DFT results

PBEsol run on AlCu [No. 221] finished: E_form = -0.16 eV atom⁻¹ [expt.: AlCu (C2/m): formation enthalpy = -9.8 kcal/mol (298 K)]
PBEsol run on Cu₄AgRh [No. 166] finished: E_form = 0.59 eV atom⁻¹
r2SCAN run on spinel Fe₂ZnO₄ [No. 227], spins ferromagnetic (remark: doubtful: it includes the strain energy of another functional's geometry) finished: E_form = -1.64 eV atom⁻¹ [expt.: Fe2ZnO4 (Fd-3m): formation enthalpy = -1172 kJ/mol (298 K, Barin's thermochemical tables)]
PET-OMat-S (machine-learned potential) run on GeScSbS₄ [No. 119] finished: E_form = -0.72 eV atom⁻¹
PBE run on La4P2Se3 [P-6m2] finished: E_form = -1.46 eV atom⁻¹
MACE-MPA-0 (machine-learned potential) run on TaNbN2 [Amm2] finished: E_form = -1.09 eV atom⁻¹
PBEsol run on Ge11C [Cm] (remark: doubtful: it includes the strain energy of another functional's geometry) finished: E_form = 0.21 eV atom⁻¹
MACE-MPA-0 (machine-learned potential) run on TiSnO4 [R-3m] finished: E_form = -2.23 eV atom⁻¹
r2SCAN run on In₄Ag₆AuCu [No. 8] (remark: doubtful: it includes the strain energy of another functional's geometry) finished: E_form = -0.04 eV atom⁻¹
r2SCAN run on Sn₂Au₂CoIn [No. 71] (remark: doubtful: it relaxed to a cell whose proportions differ from the given one's by over 8%) finished: E_form = 0.07 eV atom⁻¹
PBE run on Mn₁₂Nd₂As₇ [No. 147] finished: E_form = -0.32 eV atom⁻¹
SevenNet-l3i5 (machine-learned potential) run on Pt₂S₂SeTe [No. 156] (remark: doubtful: it includes the strain energy of another functional's geometry) finished: E_form = 0.00 eV atom⁻¹
LDA run on MgSiAs₂ [No. 33] finished: E_form = -0.30 eV atom⁻¹
LDA run on SnGeTe₂ [No. 8] finished: E_form = -0.17 eV atom⁻¹
PBEsol run on YNi2B2Si [I4/mmm] finished: E_form = -0.21 eV atom⁻¹
r2SCAN run on Cd₈Ca₃ [No. 229] finished: E_form = -0.26 eV atom⁻¹
r2SCAN run on BiLiO₃ [No. 148] (remark: doubtful: it includes the strain energy of another functional's geometry) finished: E_form = -1.32 eV atom⁻¹
PBE run on Pb2SrTi3O9 [Amm2] (remark: doubtful: it includes the strain energy of another functional's geometry) finished: E_form = -2.55 eV atom⁻¹
PET-OMat-S (machine-learned potential) run on MnCdS₂ [No. 12] finished: E_form = -0.49 eV atom⁻¹
PET-OMAD-S (machine-learned potential) run on Zn₄RbAs₃ [No. 123] finished: E_form = -0.27 eV atom⁻¹
PET-MAD-S 1.6 (machine-learned potential) run on TiNF [No. 216] finished: E_form = -2.06 eV atom⁻¹
PBEsol run on NiPtRh₆ [No. 187] finished: E_form = 0.06 eV atom⁻¹
PBE run on Cd2Sb2O7 [C2/m] finished: E_form = -1.18 eV atom⁻¹
TPSS run on LiGeSi [No. 160] (remark: doubtful: it includes the strain energy of another functional's geometry) finished: E_form = -0.09 eV atom⁻¹